* Cu2ZnBr4 (P-42m, no. 111): HSE lattice constant a 5.763 Å, unit cell dimension c 5.561 Å, volumetric mass density 4.605 g cm⁻³, mean nearest-neighbour (NN) spacing 2.454 Å, shortest Br–neighbor distance in the first coordination shell 2.441 Å, first-shell Br bond distance (max.) 2.484 Å
* Rb2HfBr4I2 (C2/m), -2.4% uniaxial strain along [010]: r²SCAN lattice constant a 13.87 Å, b 7.532 Å, unit cell dimension c 7.842 Å, volumetric mass density 4.514 g cm⁻³, mean nearest-neighbour (NN) spacing 2.892 Å, shortest I–neighbor distance in the first coordination shell 2.876 Å
* InGa5AlAs7 (R3m, no. 160): r²SCAN lattice constant a 4.052 Å, unit cell dimension c 69.58 Å, volumetric mass density 5.110 g cm⁻³, mean nearest-neighbour (NN) spacing 2.462 Å
* ScInAl2N4 (R-3m, no. 166), biaxial ε_∥ = -1.2%, (0001) plane: r²SCAN lattice constant a 3.021 Å, unit cell dimension c 30.20 Å, volumetric mass density 5.631 g cm⁻³, mean nearest-neighbour (NN) spacing 2.111 Å, shortest In–neighbor distance in the first coordination shell 2.274 Å, first-shell In bond distance (max.) 2.274 Å
* BaIrNiCu (R3m, no. 160), biaxial ε_∥ = -0.8%, (0001) plane: r²SCAN lattice constant a 4.203 Å, unit cell dimension c 16.25 Å, volumetric mass density 9.057 g cm⁻³, mean nearest-neighbour (NN) spacing 2.575 Å, shortest Ni–neighbor distance in the first coordination shell 2.432 Å, first-shell Ni bond distance (max.) 2.494 Å
* Ga2Al3As3Sb2 (Imm2, no. 44): HSE lattice constant a 4.154 Å, b 4.158 Å, unit cell dimension c 29.36 Å, volumetric mass density 4.510 g cm⁻³, mean nearest-neighbour (NN) spacing 2.531 Å, shortest As–neighbor distance in the first coordination shell 2.486 Å
* Pd2In3 (P-3m1, no. 164), -2.4% uniaxial strain parallel to [0001]: r²SCAN (remark: doubtful: the k-mesh, or the interpolation on it, may be too coarse) lattice constant a 4.590 Å, unit cell dimension c 5.440 Å, shortest In–neighbor distance in the first coordination shell 2.702 Å; vs experiment: unstrained Pd2In3 (P-3m1): a = 4.537, c = 5.508 Å
* K2CaBr4 (C2/m, no. 12): r²SCAN lattice constant a 14.11 Å, b 4.282 Å, unit cell dimension c 8.999 Å, volumetric mass density 3.077 g cm⁻³, mean nearest-neighbour (NN) spacing 3.013 Å, angle between the a and c axes of the conventional cell 119.6 °